DFT results

Task: estimate the GFN1-xTB (tight binding) result for In2AlP3 [P3m1].
Answer: volume 24.7 Å³/atom

Q: What does r2SCAN give for cubic GeTe [Fm-3m]?
A: The volume is 26.6 Å³/atom.
In experiments on it, the volume is 27.16 Å³/atom (diffraction).

Task: estimate the PBE+U result for Sr2CrVO6 [Fm-3m].
Answer: volume 11.9 Å³/atom

Task: estimate the PBE result for Ta3N5 [Cmcm] (-1.6% biaxial strain in the (001) plane).
Answer: electron effective mass 0.38 m_e

Q: What does MACE-MPA-0 (machine-learned potential) give for a two-dimensional (2D) nanosheet of SnSSe (+2.4% in-plane biaxial strain) (remark: without LO-TO splitting)?
A: The highest zone-center phonon is 277 cm-1.

Q: What does LDA+U give for Na3FeO4 [Pmn21] (-0.8% biaxial strain in the (001) plane)?
A: The magnetic moment is 0.38 μB/atom.

Q: What does PBE give for SnGeTi2O8 [Pmmm] (+1.6% uniaxial strain parallel to [001]) (remark: doubtful: it includes the strain energy of another functional's geometry)?
A: The energy relative to the unstrained cell is -3.106 meV/atom.

Q: What does r2SCAN give for NiAs-type TiAs [P63/mmc]?
A: The density of states within about 0.2 eV of the Fermi level is 0.775 states/eV per atom and the mean Fermi velocity is 2.778 10⁵ m/s.

Q: What does LAK give for o-HfO2 [Pca21] (under +3% shear between [100] and [010])?
A: The computed smallest direct gap is 5.322 eV.
In the lab, unstrained HfO2 (phase not stated) shows a smallest direct gap of 5.9 eV.

Q: What does PBEsol give for ScInAlGaO6 [R3] (-1.5% biaxial strain in the (0001) plane)?
A: The volume is 10.4 Å³/atom.

Q: What does r2SCAN give for ZrTa2C3 [P-3m1] (+3.6% biaxial (0001) strain at constant perpendicular cell length)?
A: The density of states within about 0.4 eV of the Fermi level is 0.276 states/eV per atom, the energy relative to the unstrained cell is 61.72 meV/atom and the mean in-plane stress, positive in tension is 21.91 GPa.

Task: estimate the TASK result for Ga3P2Sb [I-4m2].
Answer: computed band gap 1.33 eV
Experiment gives Ga3P2Sb (alloy, F-43m) a band gap of 1.7 eV (film, spectroscopic ellipsometry).

Q: What does r2SCAN give for HfTaNbN3 [P3m1]?
A: The density of states within about 0.2 eV of the Fermi level is 0.372 states/eV per atom.

Q: What does PBE+D3(BJ) give for ZrPtSe4 [P2/c] (-1% biaxial strain in the (100) plane)?
A: The lattice constant a is 5.981 Å, the lattice constant b is 7.066 Å, the lattice constant c is 6.333 Å, the density is 7.479 g/cm³, the mean distance to the nearest neighbour is 2.565 Å and the shortest distance from Pt to its first shell of neighbours is 2.524 Å.

Q: What does PBE give for RuNiSi [F-43m] (on the lattice of CoNiSi)?
A: The largest spin moment on one atom is 0.000 μB.

Task: estimate the MACE-MPA-0 (machine-learned potential) result for Fe2CoNi [Pmmm] (+2% isotropic strain within the (100) plane).
Answer: energy relative to the unstrained cell 7.601 meV/atom and mean in-plane stress, positive in tension 5.329 GPa

Task: estimate the PBEsol result for Zn3In2Si3N8 [Pm] (-0.5% uniaxial strain along [100]).
Answer: longest distance from N to its first shell of neighbours 2.079 Å and mean transverse strain 0.127 %

Q: What does PBEsol give for SnSi5 [Imm2] (fixed GeSi5 cell)?
A: The mean distance to the nearest neighbour is 2.325 Å and the mean distance from the Sn site to its 4 nearest neighbours is 2.509 Å.

Task: estimate the r2SCAN result for HfSO5 [Pnma].
Answer: volume 15.8 Å³/atom

Q: What does GLLB-SC give for cotunnite-type SnCl2 (+4.5% biaxial (100) strain at constant perpendicular cell length) (remark: doubtful)?
A: The electron effective mass is 1.00 m_e.

Q: What does PET-MAD-S 1.6 (machine-learned potential) give for NaCuInS3 [Imm2]?
A: The volume is 19.7 Å³/atom.

Task: estimate the PET-MAD-S 1.6 (machine-learned potential) result for Si2C3 [R3m] (at 6 GPa).
Answer: volume 9.2 Å³/atom

Task: estimate the PBEsol result for W3Re [Immm] (remark: without LO-TO splitting).
Answer: highest zone-center phonon 216 cm-1

Task: estimate the LDA result for RbF [Fm-3m] (-1% uniaxial strain parallel to [110]).
Answer: lowest optical phonon at the zone centre (negative if imaginary) 172.9 cm⁻¹, mean electronic relative permittivity 2.232 and long-wavelength refractive index (mean over directions) 1.494
As measured, unstrained RbF (Fm-3m) has an electronic permittivity of 1.93. As measured, unstrained RbF (NaCl type, Fm-3m) has a refractive index of 1.398 (at 589 nm, 291 K).

Q: What does PBE0@PBE give for ordered Si0.5Ge0.5 [C2/c]?
A: The computed band gap is 1.67 eV.
Experiment gives Si0.5Ge0.5 (alloy, amorphous) an optical gap of 1.43 eV (film, hydrogenated a-Si,Ge:H, about 50 at.% Ge, magnetron sputtered, Tauc plot).

Q: What does PBE+D3(BJ) give for TaReS3Se [P3m1]?
A: The density of states within about 0.2 eV of the Fermi level is 0.734 states/eV per atom.

Q: What does PBEsol give for Ag5Pb2O6 [P-31m]?
A: The volume is 15.0 Å³/atom.
In the lab, Ag5Pb2O6 (P-31m) shows a volume of 15.03 Å³/atom (diffraction).

Q: What does LAK give for Sr2InTaO6 [I4/m] (remark: doubtful)?
A: The hole mass (harmonic mean over directions) is 2.464 m_e.

Q: What does MS2 give for HfZrVN3 [P-3m1] (P-3m1 ordered phase, 33% dissimilar pairs)?
A: The density of states within about 0.4 eV of the Fermi level is 0.525 states/eV per atom.

Task: estimate the PBEsol result for AgCdC12 [P6/mmm].
Answer: volume 14.4 Å³/atom

Q: What does LAK give for CaLa2CrO6 [R-3] (remark: doubtful: it includes the strain energy of another functional's geometry)?
A: The formation energy is -3.21 eV/atom.

Q: What does HSE06 give for ordered Zr0.5Ti0.5O2 [Pmma] (-4.5% biaxial (001) strain at constant perpendicular cell length)?
A: The computed band gap is 3.89 eV.
In experiments on unstrained Zr0.5Ti0.5O2 (alloy, Pbcn), the band gap is 3.65 eV (diffuse reflectance at room temperature).